{"compound": "GeSi7", "space_group": "Cm", "method": "PBEsol", "average volume per atom [A^3/atom]": 20.3}
{"compound": "tetragonal AlNi6Zr", "space_group": "P4/mmm, #123", "system": "+3% biaxial strain in the (110) plane", "method": "PBEsol", "average volume per atom [A^3/atom]": 12.2}
{"compound": "monoclinic CaSb2S3O", "space_group": "Cm, #8", "method": "SevenNet-0 (machine-learned potential)", "average volume per atom [A^3/atom]": 25.3}
{"compound": "monoclinic BaSi4O9", "space_group": "C2, #5", "method": "r2SCAN", "average volume per atom [A^3/atom]": 11.4}
{"compound": "monoclinic GaIn3AsSb3", "space_group": "Pm, #6", "method": "MACE-MPA-0 (machine-learned potential)", "average volume per atom [A^3/atom]": 33.0}
{"compound": "PdCu4", "space_group": "I4/m", "method": "HSE12s", "average volume per atom [A^3/atom]": 12.8, "observed": "PdCu4 (P42/m): volume = 12.44 Å³/atom (diffraction)"}
{"compound": "monoclinic Sn2CdPbSe4", "space_group": "P2/m, #10", "system": "-1.5% uniaxial strain along [100]", "method": "PBEsol", "average volume per atom [A^3/atom]": 25.8}
{"compound": "rutile SnO2", "space_group": "P4_2/mnm, #136", "system": "-3% uniaxial strain along [110]", "method": "mBEEF", "average volume per atom [A^3/atom]": 11.9, "observed": "unstrained SnO2 (P42/mnm): volume = 11.92 Å³/atom (diffraction)"}
{"compound": "tetragonal AgRhMg4", "space_group": "P4/mmm, #123", "method": "r2SCAN", "average volume per atom [A^3/atom]": 18.0}
{"compound": "tetragonal Ni2HfSi2", "space_group": "I4/mmm, #139", "system": "at 20 GPa", "method": "r²SCAN+rVV10", "average volume per atom [A^3/atom]": 12.2}
{"compound": "orthorhombic GaInPSb", "space_group": "Pmm2, #25", "method": "vdW-DF2", "average volume per atom [A^3/atom]": 30.6}
{"compound": "4H-SnS2", "space_group": "P6_3mc, #186", "method": "r²SCAN+D3(BJ)", "average volume per atom [A^3/atom]": 23.0}